Calculations on trigonal Li$_4$Cu$_4$P$_3$ in P-3m1 with DFT (r2SCAN) yield a volume of 12.8 Å³ per atom.
With HSE06 defect energies in mass action, we obtain for GaSe, doped with 10^18 cm⁻³ Zn, grown at 900 °C with anion share 0.8 a log10 of the holes per cm³ of 16.21, a log10 of the solubility per cm³ of 18.11 and a supersaturation of -0.0448 eV.
Calculations on Si-doped GaAs (1×10¹³ cm⁻³) under +0.3% strain with VASP (PBEsol) yield a binding energy of 22.6 meV, a rms radius of 4.32 nm and a freeze-out temperature of 30.9 K.
Calculations on trigonal GaZrSbO$_6$ in P312 with DFT (r2SCAN) yield an energy of formation of -2.40 eV per atom.
With r2SCAN+rVV10, we obtain for a (0001) slab of CsTa3SnSb4 (cesium tantalum tin antimonide) in P6/mmm a work function of 2.58 eV.
Calculations on GaP:Be (N_Be = 10^17.1 cm⁻³, T$_{growth}$ = 750 °C, anion share = 0.69) with our DFT code (r2SCAN) (remark: an upper limit) yield a log10 of the compensating charge per cm³ of 12.
Calculations on beryllium replacing aluminum (BeAl) in rhombohedral Al$_2$H$_3$F$_3$ in R-3 with the study of a defect (r2SCAN, against HSE06's band edges) yield a defect's formation energy in mid-gap, under the growth that favours it of 1.21 eV.
With DFT (r2SCAN), we obtain for tetragonal ThRh$_2$B$_2$C (101) in I4/mmm a work function of 2.98 eV.
With hybrid DFT (HSE06), we obtain for La2C2Te in P21/c a calculated band gap of 0.00 eV.
With r2SCAN+rVV10, we obtain for orthorhombic SrCu$_2$SiSe$_4$ in Ama2 a density of 5.07 g/cm³, an energy above competing phases of 5 meV/atom and a cohesive energy of 4.11 eV/atom.
With DFT (r2SCAN), we obtain for orthorhombic KIrGe in Cmcm a net moment of 0.00 μB per atom.
Calculations on L21 ThAu$_2$In with DFT-PBE yield a net moment of 0.00 μB per atom.
With DFT (r2SCAN), we obtain for hexagonal Mn$_2$CoGe$_2$ in P-6m2 a density of 7.13 g/cm³ and a states at Fermi level of 0.413 per eV per atom.
Calculations on triclinic B$_4$O$_5$S in P-1 with r2SCAN+rVV10 yield an energy above competing phases of 40 meV/atom.
Calculations on cubic Sr$_2$TiSiO$_6$ in Fm-3m with evGW0 from r2SCAN yield a least direct gap by evGW0 of 4.99 eV.
Calculations on 1T-TiS2 in P-3m1 with r2SCAN+D4 yield a volume of 19.5 Å³ per atom. Measurements on it find a volume of 19.14 Å³/atom (diffraction).
Calculations on WS$_2$:Nb (N_Nb = 10^20.7 cm⁻³, T$_{growth}$ = 700 °C, anion share = 0.7) with VASP (PBEsol) (remark: in holes, at the solubility limit) yield a log10 of the doping limit per cm³ of 20.61.
Calculations on monoclinic KSiHS in P2$_1$/m with r2SCAN+rVV10 yield a density of 1.98 g/cm³ and a cohesive energy of 3.54 eV/atom.
With DFT-PBEsol, we obtain for Al3InAsSb3 on Ga3InSb4 at +0% strain, cation first a size of the barrier's strain of 1.35 %.
With DFT (r2SCAN), we obtain for Mn7Hg2Al10 in P4/nmm a net moment of 0.00 μB per atom.
Calculations on rutile-type PdF2 in P42/mnm with DFT (r2SCAN) yield a volume of 14.0 Å³ per atom. Experiment gives it a volume of 13.64 Å³/atom (diffraction).
With DFT-PBEsol, we obtain for germanium (111) functionalized with a 2:1 mixed monolayer of CF$_3$ and arsenic (remark: counted from the hydrogen-terminated face) an added surface stress of 0.429 N/m.
With r2SCAN+rVV10, we obtain for trigonal ZrCu$_2$P$_2$ in P-3m1 a density of 6.10 g/cm³, an energy above competing phases of -91 meV/atom, a cohesive energy of 5.05 eV/atom and a states at Fermi level of 0.12 per eV per atom.
With DFT-PBE, we obtain for tetragonal NbRh$_3$ in I4/mmm a density of 11.23 g/cm³, a cohesive energy of 6.47 eV/atom and a states at Fermi level of 1.10 per eV per atom.
With DFT-PBE, we obtain for the (103) surface of Ni2Be in I4/mmm (no spin) a surface energy of 2.17 J/m².
With DFT (r2SCAN), we obtain for cubic RbMgF$_3$ a net moment of 0.00 μB per atom.
Calculations on Ru2Ga2Al in I4/mmm with DFT (r2SCAN) yield an energy of formation of -0.49 eV per atom.
Calculations on tetragonal Na$_4$SnS$_4$ in P-42$_1$c with r2SCAN+rVV10 yield an energy of formation of -1.15 eV per atom.
Calculations on tetragonal BaHo$_2$NiO$_5$ in P4/mbm with hybrid DFT (HSE06) (remark: 4f levels left out) yield a calculated band gap of 4.39 eV.
With B3LYP-D3(BJ) saddle energies with OrbMol vibrations in transition-state theory, we obtain for SiMeCl2(NMe2), 400 °C a log10 of the selectivity for oxide of -0.91.
With hybrid DFT (HSE06), we obtain for monoclinic TlInO$_2$Br$_2$ in P2/c a calculated least direct gap of 2.47 eV.
With VASP (PBEsol with hybrid band edges), we obtain for GaSb with 10% AlSb, doped with 10^18.5 cm⁻³ Ge, grown at 525 °C with anion share 0.2 (remark: in holes, at the solubility limit) a log10 of the doping limit per cm³ of 19.95.